Q: What does PET-MAD-S 1.6 (machine-learned potential) give for BaW2Se6 (C2/m)?
A: The bulk modulus is 46 GPa.

Q: What does MACE-MPA-0 (machine-learned potential) give for Cr2GaC (R3m)?
A: The volume is 11.2 Å³/atom.

Task: estimate the DFT-PBEsol result for Ca4Si2Se7S (Pm) (+0.8% biaxial strain parallel to (100)).
Answer: static permittivity 13.5

Q: What does DFT (r2SCAN) give for Au8Al (I4/mmm)?
A: The volume is 17.2 Å³/atom.

Task: estimate the PET-OMat-S (machine-learned potential) result for Mn4Pd3Fe (P4/mmm).
Answer: elastic constant C44 78.41 GPa, Poisson's ratio (Hill average) 0.323, longitudinal speed of sound in a polycrystal 4.486 km/s, transverse speed of sound in a polycrystal 2.296 km/s and elastic Debye temperature 315.9 K

Task: estimate the r²SCAN+D3(BJ)-ATM result for CaIn2TiO6 (R3) (remark: doubtful: it includes the strain energy of another functional's geometry).
Answer: energy of formation -2.59 eV/atom

Q: What does mBJ give for YSH (P-6m2) (-0.8% biaxial strain parallel to (11-20))?
A: The calculated smallest direct gap is 2.908 eV.

Task: estimate the HISS+SOC result for TaNbN (P4/nmm).
Answer: density of states within about 0.2 eV of the Fermi level 0.418 states/eV per atom

Q: What does DFT (r2SCAN) give for Mg4SSe3 (Amm2)?
A: The highest zone-centre vibration of the computed cell is 327.2 cm⁻¹.

Q: What does MACE-MPA-0 (machine-learned potential) give for Ba3Lu2S6 (I4/mmm)?
A: The volume is 29.7 Å³/atom.

Q: What does QSGW give for BaSbO3 (R-3)?
A: The calculated band gap is 2.39 eV.
Measurements on BaSbO3 (breathing-distorted cubic perovskite, Fm-3m) find a smallest direct gap of 2.54 eV (powder, 300 K, diffuse reflectance spectroscopy).

Q: What does DFT-PBEsol give for In2GaN3 (I-4m2)?
A: The volume is 14.0 Å³/atom.

Task: estimate the DFT (r2SCAN) result for NaIrTe2 (R3m) (remark: doubtful: two programs disagree under PBEsol).
Answer: energy of formation -0.57 eV/atom

Task: estimate the DFT-PBEsol result for Zn2Cd5Te7 (Imm2).
Answer: transverse speed of sound in a polycrystal 1.673 km/s and elastic Debye temperature 175.5 K

Q: What does hybrid DFT (HSE06) give for LaY3Pd4O10 (Pm) (-2.4% biaxial strain in the (001) plane)?
A: The calculated smallest direct gap is 3.165 eV.

Q: What does hybrid DFT (HSE06) give for PbSc2GeO6 (R3) (with the lattice vectors of PbSc2SnO6)?
A: The calculated band gap is 3.45 eV.

Q: What does DFT (r2SCAN) give for BeZn4S4Te (R3m)?
A: The energy of formation is -0.85 eV/atom.

Task: estimate the r²SCAN+SOC result for Li2PtSn (F-43m).
Answer: volume 15.6 Å³/atom

Q: What does DFT (r2SCAN) give for InAl3N3P (Pm) (-1.5% biaxial strain in the (001) plane) (remark: doubtful: the gap is so narrow that the bands may be crossed or inverted)?
A: The calculated band gap is 0.14 eV.

Q: What does BEEF-vdW give for CaZnCdGaAl (C2)?
A: The volume is 21.6 Å³/atom.

Q: What does r²SCAN+SOC give for K3InBr4 (I4/mmm) (+1.2% biaxial strain parallel to (001))?
A: The energy relative to the unstrained cell is 1.322 meV/atom and the mean in-plane stress, positive in tension is 0.472 GPa.

Q: What does DFT (r2SCAN) give for SrZnO2 (R-3m)?
A: The mean electron mass is 0.54 m_e.

Q: What does hybrid DFT (HSE06) give for ScIn2Al (P4/mmm)?
A: The calculated band gap is 0.00 eV.

Task: estimate the rVV10 result for A15 V3Ge (Pm-3n) (-1.5% uniaxial strain along [001], other dimensions held).
Answer: density of states within about 0.2 eV of the Fermi level 1.542 states/eV per atom, energy relative to the unstrained cell 2.755 meV/atom and uniaxial stress, positive in tension -4.097 GPa